Task: estimate the B3LYP result for EuB6 (Pm-3m).
Answer: elastic tensor component C33 427 GPa, elastic tensor component C44 75.3 GPa and elastic tensor component C66 75.3 GPa
In the lab, it shows a C44 of 60 GPa (single crystal, 200 K, ultrasonic).

Q: What does HSEsol give for cubic silicon hexaboride (remark: from a calculation that gave no moduli)?
A: The elastic tensor component C11 is 444 GPa, the elastic tensor component C12 is 21.9 GPa, the elastic tensor component C13 is 21.9 GPa, the elastic tensor component C33 is 444 GPa, the elastic tensor component C44 is -12.3 GPa and the elastic tensor component C66 is -12.3 GPa.

Q: What does AM05, Reuss's bound, as under hydrostatic pressure give for 1T-titanium(IV) selenide?
A: The bulk modulus B0 is 8 GPa.

Task: estimate the rVV10 result for L10 iron platinum (P4/mmm, #123).
Answer: ΔEf -0.18 eV atom⁻¹
Experiment gives FePt (P4/mmm) a formation enthalpy of -45.9 kJ/mol (give or take 0.02).

Q: What does B3LYP give for Tl2CeP2S7 (P21/c) (on the r2SCAN+rVV10 structure)?
A: The calculated energy gap is 3.52 eV.

Q: What does BEEF-vdW give for hcp elemental erbium?
A: The rigidity modulus μ of the isotropic aggregate is 30.2 GPa, the orientation-averaged Young's modulus is 74.5 GPa, the effective isotropic Poisson ratio is 0.234, the elastic tensor component C11 is 87.2 GPa, the elastic tensor component C12 is 27.9 GPa and the elastic tensor component C13 is 24.4 GPa.
In experiments on Er (P63/mmc), the shear modulus is 29.6 GPa (low reliability), the Young's modulus is 69.9 GPa (CRC handbook value), the Poisson's ratio is 0.237 (298 K), the C11 is 84.1 GPa (single crystal), the C12 is 30.5 GPa (hcp, single crystal, 298 K) and the C13 is 22.7 GPa (hcp, single crystal, 298 K).

Q: What does vdW-DF-cx give for antifluorite Na2Se (Fm-3m)?
A: The mean atomic volume is 26.7 Å^3/atom.
Experiment gives Na2Se (Fm-3m) a volume of 26.31 Å³/atom (diffraction).

Task: estimate the r2SCAN+D3 result for skutterudite CeRu4Sb12.
Answer: bulk modulus B0 108 GPa
Experiment gives it a bulk modulus of 96.6 GPa (filled skutterudite, single crystal, 4.2 K, ultrasonic phase comparison).